We ran HSE06@PBE on cubic caesium antimonide (Fm-3m) (under uniaxial strain of -1% in the [110] direction) and found that its calculated direct gap E_g,dir is 1.558 eV. Measurements on unstrained Cs3Sb (alloy, Fd-3m) find a band gap of 1.6 eV (300 K).

We ran DFT-PBEsol on K2NiF4-type C2S ((110) biaxial strain, ε = +2%) and found that its calculated direct gap E_g,dir is 4.933 eV.

When SrHfO3 (P4mm) is calculated with GW (G₀W₀@LDA), the calculated direct gap E_g,dir is 6.164 eV. Experiment gives SrHfO3 (Pnma) a band gap of 6.1 eV (film, spectroscopic ellipsometry).

When Ga5P2As2Sb (I-4m2) is calculated with revPBE, the calculated direct gap E_g,dir is 0.701 eV.

When YSc2InN4 (P2/m) ((001) biaxial strain, ε = +2.4%) is calculated with hybrid DFT (HSE06), the calculated direct gap E_g,dir is 1.814 eV.

We ran DFT-PBEsol on Sn2Pt2S7Se (P3m1) and found that its calculated direct gap E_g,dir is 1.177 eV.

When CaTiO2S (P4/mmm) is calculated with DFT (r2SCAN), the calculated direct gap E_g,dir is 1.591 eV.

We ran HSE06@PBE on GaAlO3 (R3m) (-2% uniaxial strain along [1-100]) and found that its calculated direct gap E_g,dir is 3.701 eV. Experimentally, GaAlO3 (alloy, R-3c) has a band gap of 6.45 eV (film, XPS energy-loss onset).

When NaLiMg2F6 (Amm2) ((100) biaxial strain, ε = +2%) is calculated with HSE06@PBE, the calculated direct gap E_g,dir is 9.182 eV.

When elpasolite-type Cs2AgInF6 (under uniaxial strain of -1.5% in the [001] direction) is calculated with DFT (r2SCAN), the calculated direct gap E_g,dir is 2.542 eV.

When Al2PAs (R3m) (under uniaxial strain of +1% in the [0001] direction) is calculated with DFT-PBEsol, the calculated direct gap E_g,dir is 2.122 eV.

When barium copper sulfur fluoride (BaCuSF) (P4/nmm) (constrained to the BaCuSeF lattice) is calculated with hybrid DFT (HSE06), the calculated direct gap E_g,dir is 2.733 eV. In experiments on unstrained BaCuSF (P4/nmm), the band gap is 3.2 eV (optical measurement).

When indium niobate (InNbO4) (P-4m2) (external pressure of 6 GPa) is calculated with PBE0@PBE, the calculated direct gap E_g,dir is 5.120 eV.

When Ge5SiN8 (R-3m) ((10-10) biaxial strain, ε = -2%) is calculated with DFT-PBEsol, the calculated direct gap E_g,dir is 2.130 eV.

When La4ZnAs4O (P-43m) (+3% biaxial strain in the (001) plane, other dimensions held) is calculated with PBEsol0, the calculated direct gap E_g,dir is 1.097 eV.

We ran B3PW91 on Cd2AsI (P3m1) (+1.5% shear deformation between [0001] and [1-100]) and found that its calculated direct gap E_g,dir is 0.831 eV.